First-principles data

* InBC (P6_3/mmc): PBEsol heat of formation 0.43 eV/atom
* SnC (P63mc): r2SCAN lowest zone-centre optic mode frequency (negative when imaginary) 78.20 1/cm
* MoTi4CAs4 (P3m1): PBEsol DOS within ~0.2 eV of E_F 0.940 states/eV per atom, spin polarization near the Fermi level -2.95 %, largest on-site spin moment 0.330 Bohr magnetons
* Cs2RbMnF5 (P4/mbm): PBE+U lattice parameter a 7.847 angstrom, length of lattice vector c 7.027 angstrom
* Sn2Sb2Te5 (P-1), P-1 site ordering, fraction of unlike pairs = 39%: MS2 (remark: doubtful: it includes the strain energy of another functional's geometry) relative energy E_rel (reference: Cm ordering) 5.598 meV/atom
* Mo2PTe2 (R-3m): PBE+D3(BJ) magnetic moment per atom 0.12 μB/atom
* NbWMo2Se8 (P3m1), at 4 GPa: PBEsol DOS within ~0.4 eV of E_F 0.217 states/eV per atom
* CsP4F13 (I-4): HSE06@PBE calculated energy gap 6.19 eV
* GaP (R-3m): LDA calculated minimum direct band gap 1.107 eV [lab value: GaP (zincblende, F-43m): smallest direct gap = 2.8 eV (Γ15v to Γ1c)]
* ordered Al0.75In0.25N (Pm-3m): PBE heat of formation -0.74 eV/atom
* NiFe3P4 (Pm): PBEsol atomic volume 11.3 Å^3/atom
* TiZrSiGe (Pm): PBE DOS within ~0.4 eV of E_F 0.407 states/eV per atom
* NbLiO2 (P6_3/mmc): GW (G0W0 from PBEsol) calculated energy gap 2.42 eV
* Hf2CSi (R-3m), at 2 GPa: PBE DOS within ~0.2 eV of E_F 0.350 states/eV per atom
* Pt2GeSi (Pmc21), -1.5% biaxial strain in the (001) plane: PBE DOS within ~0.2 eV of E_F 0.247 states/eV per atom, energy relative to the unstrained structure 5.364 meV/atom, mean in-plane stress σ_∥ (positive = tensile) -3.473 GPa
* VCrO4-III: r2SCAN D_calc 4.005 g/cm^3, mean NN distance 1.754 angstrom, lattice parameter a 5.560 angstrom, lattice parameter b 8.246 angstrom, length of lattice vector c 6.038 angstrom, average distance from the V site to its 4 nearest neighbors 1.727 angstrom [lab value: a = 5.568, b = 8.208, c = 5.977 Å (diffraction, on the paper's own axes)]
* ZnHgSSe (P3m1): HSE06@PBE calculated minimum direct band gap 1.104 eV
* ZrSn3S8 (Pm): rev-vdW-DF2 average distance from the Zr site to its 6 nearest neighbors 2.582 angstrom
* GdFe2Ga2Al8 (Cmcm): PBE+U lattice parameter a 8.846 angstrom, lattice parameter b 10.15 angstrom, length of lattice vector c 9.118 angstrom
* PbSnSTe (R3m), at 2 GPa: PBE atomic volume 28.7 Å^3/atom
* ordered Hf0.5Zr0.5O2 (Pmmn), sheared by +4.5% between the [100] and [001] axes: PBEsol (remark: doubtful) hole effective mass (harmonic mean over directions) 1.596 m_0
* delta-Al3Pd2: PW91 DOS within ~0.2 eV of E_F 0.243 states/eV per atom
* C15 NbCo2 (Fd-3m), +2% biaxial strain in the (001) plane: PBE atomic volume 12.9 Å^3/atom [lab value: unstrained NbCo2 (Fd-3m): volume = 12.95 Å³/atom (diffraction)]
* Co6NbGe6 (P6/mmm): RPBE DOS within ~0.4 eV of E_F 0.730 states/eV per atom
* ordered Zn0.75Hg0.25Te (P-43m), P-43m atomic arrangement: Stillinger-Weber (force field) atomic volume 29.6 Å^3/atom
* TiTe2, nanosheet: PBE+SOC DOS within ~0.2 eV of E_F 0.496 states/eV per atom
* TiHfS2Se2, nanosheet, uniaxially strained by +1% along a shortest lattice vector: PW91 electron affinity χ 5.44 eV
* CoTeO3F (P2_1/c): PBE+U magnetic moment per atom 0.00 μB/atom
* Ti7CoSi8 (Pm): MACE-MPA-0 (machine-learned potential) heat of formation -0.67 eV/atom
* CrN (I4/mmm), +1% biaxial strain parallel to (001), zero out-of-plane strain: PBEsol largest on-site spin moment 2.197 Bohr magnetons, energy relative to the unstrained structure 3.082 meV/atom, mean in-plane stress σ_∥ (positive = tensile) 6.521 GPa [lab value: unstrained CrN (orthorhombic, Pnma): ordered moment = 2.4 μB (for Cr)]
* ordered MoS0.25Se1.75 (Cm), +2.4% biaxial strain parallel to (100), zero out-of-plane strain: GFN1-xTB (tight binding) (remark: doubtful: it relaxed to a cell whose proportions differ from the given one's by over 8%) conduction-band effective mass 0.93 m_0
* ordered Hf0.125Zr0.875N (I4/mmm), +1% [100] uniaxial strain: PBE DOS within ~0.4 eV of E_F 0.328 states/eV per atom, energy relative to the unstrained structure 1.875 meV/atom, σ (uniaxial, tension positive) 4.987 GPa